First-principles data

B1WC gives CdCrF6 in R-3 a calculated band gap of 2.46 eV.

In the lab, InP (F-43m) shows a band gap of 1.3 eV (p-type). TM gives cubic InP in F-43m (+5.4% shear strain between [001] and [110]) a calculated band gap of 0.64 eV.

HSE06 gives In4AlGaP2As4 in Cm (+0.75% biaxial strain in the (001) plane) a calculated band gap of 0.85 eV.

PBEsol predicts that Pb2NbO4 in I4/mmm has a calculated band gap of 0.00 eV.

Measurements on unstrained ZnO (P63mc) find a band gap of 3.37 eV (300 K). HISS predicts that rocksalt ZnO in Fm-3m (-1% uniaxial strain along [111]) has a calculated band gap of 3.83 eV.

HSE06 predicts that rocksalt TaC (+1.6% biaxial strain in the (110) plane) has a calculated band gap of 0.00 eV.

PBEsol+DMFT gives ZrTiAs2 in P63mc a calculated band gap of 0.00 eV.

HSE06 predicts that Cs2PtF4Cl2 in I4/mmm (+2% uniaxial strain along [001]) has a calculated band gap of 3.64 eV.

When Rb2SnCl6 (Fm-3m) is measured, the optical gap is 4.42 eV (powder, diffuse reflectance). HISS gives vacancy-ordered double perovskite Rb2SnCl6 in Fm-3m a calculated band gap of 4.54 eV.

SCAN0 predicts that ordered GeI0.75Br1.25 in Cm has a calculated band gap of 3.51 eV.

HISS predicts that Ba2TaSnO6 in P4/mmm (-1.5% uniaxial strain along [110]) has a calculated band gap of 0.00 eV.

vdW-DF-cx gives Mg2Ge2PBi2As in C2 a calculated band gap of 0.00 eV.

PBEsol predicts that Ag2Al7 in P-31m has a calculated band gap of 0.00 eV.

HSE06 predicts that ZnCuGaAl in Cmme has a calculated band gap of 0.00 eV.

LDA gives K2CaPbBr6 in R3 a calculated band gap of 3.63 eV.

HSE06 gives Pb6HgTe7 in I4/mmm a calculated band gap of 0.32 eV.